Simulation summary

We ran r²SCAN+rVV10 on Y3AuSe2 (Immm) and found that its volume is 25 Å³ per atom.
We ran r²SCAN on Sc3Ru2Pd (P4/mmm) and found that its volume is 17 Å³ per atom.
We ran r²SCAN on La3Pt8Sn3 (C2/m) and found that its volume is 21 Å³ per atom.
We ran r²SCAN+U on AgNiP4O12 (C2/c) and found that its volume is 12 Å³ per atom.
We ran r²SCAN+rVV10 on Y3InSe2 (Immm) and found that its volume is 26 Å³ per atom.
When Bi6Ti3MoO18 (P1) is calculated with r²SCAN, the volume is 13 Å³ per atom.
We ran r²SCAN on Sc2Hf2Zr3 (C2/m) and found that its volume is 23 Å³ per atom.
When C22H18Ag4N4O8 (P-1) is calculated with r²SCAN+rVV10, the volume is 10 Å³ per atom.
We ran r²SCAN on RbK2GdF6 (C2/m) and found that its volume is 20 Å³ per atom.
We ran r²SCAN+rVV10 on Cs4CePm3S8 (R-3m) and found that its volume is 31 Å³ per atom.
When Ba2AgTl3 (Cm) is calculated with r²SCAN, the volume is 33 Å³ per atom.
We ran r²SCAN on CaAm2(BO3)2 (C2/m) and found that its volume is 13 Å³ per atom.
We ran r²SCAN on HfRh6SiP3 (P-6) and found that its volume is 14 Å³ per atom.
We ran r²SCAN on Sr2AgIrO6 (P-1) and found that its volume is 14 Å³ per atom.
When TaNb14Ga (P4/mmm) is calculated with r²SCAN, the volume is 18 Å³ per atom.
We ran r²SCAN on Y4Ni11In20 (C2/m) and found that its volume is 19 Å³ per atom. When it is measured, the volume is 18.91 Å³/atom (diffraction).
When ScZnGa (P6_3mc) is calculated with r²SCAN, the volume is 17 Å³ per atom.
When CsAg3TiSe4 (P-43m) is calculated with r²SCAN+rVV10, the volume is 31 Å³ per atom.
We ran r²SCAN on CoHf2N2 (I4/mmm) and found that its volume is 12 Å³ per atom.
We ran r²SCAN+U on LiPbUCl6 (P-31c) and found that its volume is 28 Å³ per atom.
When NdIrGe2 (Immm) is calculated with r²SCAN, the volume is 20 Å³ per atom.
We ran r²SCAN on NpAsP (P4/nmm) and found that its volume is 21 Å³ per atom.
When EuOsRhSi2 (I-4m2) is calculated with r²SCAN, the volume is 17 Å³ per atom.
When La3Pt (Cmcm) is calculated with r²SCAN, the volume is 32 Å³ per atom.
We ran r²SCAN on Mg3Au2Zn2P4 (P-3m1) and found that its volume is 18 Å³ per atom.
When CaCuGa (Imm2) is calculated with r²SCAN, the volume is 19 Å³ per atom.
When CaNi2Al10 (Cmcm) is calculated with r²SCAN, the volume is 16 Å³ per atom.
We ran r²SCAN+rVV10 on K3HgO (P2_1/m) and found that its volume is 28 Å³ per atom.
We ran r²SCAN+rVV10 on Sr6Sn2ON (Fm-3m) and found that its volume is 28 Å³ per atom.
When Mn2TiV3(PO4)6 (P1) is calculated with r²SCAN+U, the volume is 12 Å³ per atom.
We ran r²SCAN+rVV10 on RaCmCl5 (C2/c) and found that its volume is 27 Å³ per atom.
When Mg2Pd5As (Pbam) is calculated with r²SCAN, the volume is 15 Å³ per atom.